cubic Laves phase lanthanum dialuminide; PET-OMAD-S (machine-learned potential) (remark: without LO-TO splitting); highest zone-center phonon: 306 cm-1
PtRh3 [Pm-3m, No. 221]; rev-vdW-DF2; density of states within about 0.4 eV of the Fermi level: 1.565 states/eV per atom; energy of mixing from Pt and Rh in the Fm-3m structure: -21.20 meV/atom
sodium telluride (Na2Te) [Fm-3m, No. 225], -2% axial strain in the [001] direction; PET-OMat-S (machine-learned potential); volume: 32.6 Å³/atom [lab value: unstrained Na2Te (Fm-3m): volume 32.42 Å³/atom (diffraction)]
antiperovskite potassium auride oxide; DFT-r2SCAN; lattice constant a: 5.229 Å; density: 3.837 g/cm³; mean distance to the nearest neighbour: 2.831 Å; shortest distance from K to its first shell of neighbours: 2.614 Å; longest distance from K to its first shell of neighbours: 2.614 Å [lab value: a = 5.24 Å (diffraction)]
CuAu I, (001) plane strained biaxially by +0.5%; DFT-PBEsol; strain normal to the (001) plane: -0.783 %
CsCl-type LaCd [Pm-3m]; PET-OMAD-S (machine-learned potential); volume: 29.0 Å³/atom [lab value: volume 29.66 Å³/atom (diffraction)]
GaSrSiH [P3m1, No. 156], (0001) plane strained biaxially by +2%; GW (G0W0 from PBE); calculated band gap: 0.63 eV
Zr2CP [P-3m1]; DFT-r2SCAN; resistivity times mean free path, ρλ (mean over directions): 14.40 10⁻¹⁶ Ω m²; resistivity times mean free path, ρλ (in the basal plane): 13.13 10⁻¹⁶ Ω m²; resistivity times mean free path, ρλ (along c): 17.83 10⁻¹⁶ Ω m²; Poisson's ratio (Hill average): 0.310; longitudinal speed of sound in a polycrystal: 6.739 km/s; transverse speed of sound in a polycrystal: 3.533 km/s
MoTa [P4/nmm, No. 129], in the WMo lattice; DFT-PBEsol; density of states within about 0.2 eV of the Fermi level: 0.542 states/eV per atom; mean Fermi velocity: 7.861 10⁵ m/s; Drude plasma energy (mean over directions): 8.173 eV; Drude plasma energy (in the basal plane): 8.276 eV; Drude plasma energy (along c): 7.964 eV; resistivity times mean free path, ρλ (mean over directions): 6.797 10⁻¹⁶ Ω m²
CsAu [Pm-3m], -3.6% uniaxial strain along [001]; DFT-PBEsol (remark: without LO-TO splitting); highest zone-center phonon: 62 cm-1
Sn2CuPd [P-3m1, No. 164]; DFT-PBEsol; density: 8.908 g/cm³; mean distance to the nearest neighbour: 2.659 Å; lattice constant a: 4.076 Å; lattice constant c: 5.278 Å; mean distance from the Pd site to its 8 nearest neighbours: 2.698 Å
cubic strontium fluoride; DFT-r2SCAN; hole mass (harmonic mean over directions): 2.257 m_e
Ni2CaSi2 [I4/mmm, No. 139]; DFT-PBE; density of states within about 0.2 eV of the Fermi level: 0.576 states/eV per atom
VTi2CN2 [I4/mmm, No. 139]; DFT-r2SCAN; lowest optical phonon at the zone centre (negative if imaginary): 227.5 cm⁻¹
ordered Ga0.5Al0.5Sb [P-4m2, No. 115], (001) plane strained biaxially by +2.4%; DFT-PBEsol; elastic constant C33: 68.63 GPa; elastic constant C44: 38.05 GPa; energy relative to the unstrained cell: 7.671 meV/atom; mean in-plane stress, positive in tension: 1.818 GPa; Poisson's ratio (Hill average): 0.243; longitudinal speed of sound in a polycrystal: 4.246 km/s
indium(I) iodide (InI) [Cmcm, No. 63], at 3 GPa; DFT-PBEsol; electron effective mass: 0.14 m_e
ordered InAs0.75Sb0.25 [P3m1, No. 156]; DFT-PBEsol; elastic constant C44: 19.60 GPa; Poisson's ratio (Hill average): 0.305; Vickers hardness (empirical estimate): 3.452 GPa; longitudinal speed of sound in a polycrystal: 3.813 km/s; transverse speed of sound in a polycrystal: 2.018 km/s; elastic Debye temperature: 216.6 K
TlBiS2 [R-3m]; DFT-PBE (remark: doubtful: the gap is so narrow that the bands may be inverted); electron effective mass: 0.13 m_e
marcasite FeTe2 [Pnnm]; DFT-PBEsol (remark: doubtful); density of states within about 0.2 eV of the Fermi level: 0.113 states/eV per atom
Al5RhMo2 [P4/mmm, No. 123]; PET-OMat-S (machine-learned potential) (remark: without LO-TO splitting); highest zone-center phonon: 356 cm-1
ThCr2Si2-type Cu2BaS2; DFT-r2SCAN; volume: 19.1 Å³/atom [lab value: Cu2BaS2 (Pnma): volume 19.51 Å³/atom (diffraction)]
CaCd3O4 [Pm-3m]; LAK (remark: doubtful: it includes the strain energy of another functional's geometry); energy of mixing from CdO and CaO in the Fm-3m structure: -12.05 meV/atom
TiMoCu2 [P-6m2]; DFT-PBE (remark: doubtful); mean Fermi velocity: 2.874 10⁵ m/s
hexagonal close-packed titanium, at 9 GPa; RPBE; density of states within about 0.2 eV of the Fermi level: 1.033 states/eV per atom; mean Fermi velocity: 2.655 10⁵ m/s; Drude plasma energy (mean over directions): 3.964 eV; Drude plasma energy (in the basal plane): 3.913 eV; Drude plasma energy (along c): 4.064 eV; resistivity times mean free path, ρλ (mean over directions): 11.34 10⁻¹⁶ Ω m² [lab value: Ti (P63/mmc) at ambient pressure: plasma energy 2.52 eV (Drude fit by eye to infrared optical constants)]